Simulation summary

According to r²SCAN, ordered In0.5Al0.5P0.5Sb0.5 (R3m) has a calculated widest gap near the Fermi level of 0.512 eV and a calculated gap between filled and empty levels of 0.512 eV. At the PBE+D3(BJ) level, a neutral Se monovacancy (site 1 of 3) in a sheet of ordered GeS0.5Se1.5 (36-atom host supercell) (remark: doubtful) shows a work function of 5.40 eV. According to HSEsol, a Co substitutional on Li in ordered Na0.5Li0.5Ta0.5Nb0.5O3 (R3) (1/4 substitution) has a calculated gap between filled and empty levels of 0.825 eV, a net spin moment of the cell of 2 μB and a largest spin moment on one atom of 2.107 μB. According to PBE+D3(BJ), the (010) surface of Ga2AlP3 (Imm2) (11.7 Å film) (remark: doubtful: it includes the strain energy of another functional's geometry) has a surface energy of 0.98 J/m². At the PET-OMat-S (machine-learned potential) level, α-Ca shows a volume of 42.1 Å³ per atom. Experiment gives Ca (Fm-3m) a volume of 43.63 Å³/atom (299 K, diffraction). At the HSEsol level, a Si substitutional on N (site 2 of 7) in In5GaAlN7 (Cm) (1/21 substitution) shows a calculated gap between filled and empty levels of 0.000 eV. At the GGA-PBEsol level, a neutral Ca-on-Mg antisite in CaMg2As2 (P-3m1) (30-atom cell, chemical potentials of the pure elements) (remark: doubtful: it includes the strain energy of another functional's geometry) shows a formation energy of -0.25 eV. At the r2SCAN+D3(BJ)-ATM level, the (100) surface of Ca3GaAl2Sb (Imm2) (8.6 Å film) shows a density of states within about 0.2 eV of the Fermi level of 0.338 states/eV per atom. According to GGA-PBE, the (010) surface of Sc2TiSiO7 (Cm) (4.3 Å film) (remark: doubtful: it includes the strain energy of another functional's geometry) has a surface energy of 1.30 J/m². According to r2SCAN+rVV10, the (100) orthorhombic RuB2 surface (5.7 Å thick) has a work function of 5.12 eV. At the GGA-PBE level, a Cu substitutional on Zn (site 2 of 3) in BeZn3O4 (Cm) (16.7% Cu doping) shows a net spin moment of the cell of 1 μB and a largest spin moment on one atom of 0.547 μB. According to r2SCAN+D3(BJ), SrCaSbI (P4/mmm) has a volume of 35.4 Å³ per atom. At the HSE06@PBE level, the (001) surface plane of thenardite (Na2SO4) (9.4 Å thick) shows an electron affinity of 1.92 eV. According to LDA, the (110) surface plane of orthorhombic tridymite (SiO2) (C222_1) (4.4 Å thick) has an ionization energy of 8.66 eV. Experiment gives SiO2 (amorphous) an ionisation energy of 9.4 eV. At the LDA level, ScSbSeTe2 (R3m) (remark: without LO-TO splitting) shows a highest zone-center phonon of 254 cm⁻¹. At the HSE level, Sc5Ga3O12 (R3) shows a calculated band gap of 5.64 eV. At the GGA-PBEsol level, ordered AlAs0.5Sb0.25P0.25 (R3m) shows a calculated widest gap near the Fermi level of 0.301 eV and a calculated gap between filled and empty levels of 0.301 eV. At the GGA-PBEsol level, a (111) surface slab of CeAl3 (t ≈ 10 Å, outermost Ce atoms replaced with Mg) shows a work function of 4.09 eV. According to GGA-PBEsol, the (100) surface of Pt2GeSi (Pmma) (4.9 Å film) has a mean distance to the nearest neighbour of 2.449 Å, a distance between the film's outermost nuclei of 2.551 Å and a shortest distance between two atoms of 2.431 Å. According to MACE-MPA-0+D3(BJ) (machine-learned potential), a neutral Li interstitial in LaYCl6 (P-6) (24-atom cell, from the pure elements) has a formation energy of -1.55 eV. At the GGA-PBE level, the (010) Li2HfO3 surface (C2/c) (13.4 Å thick) shows an ionization energy of 5.50 eV. At the PBE+D3(BJ) level, the (001) surface of ZnS (P42/mnm) (7.6 Å film) shows an electron affinity of 3.52 eV. In the lab, ZnS (cubic, F-43m) shows an electron affinity of 3.9 eV (298 K). According to LDA, the (10-11) surface of GeSb2Se4 (R-3m) (10.6 Å film) (remark: doubtful: it includes the strain energy of another functional's geometry) has a surface energy of 0.36 J/m². According to GGA-PBEsol, the (10-10) RhCo surface (R-3m) (4.6 Å thick) has a work function of 4.55 eV.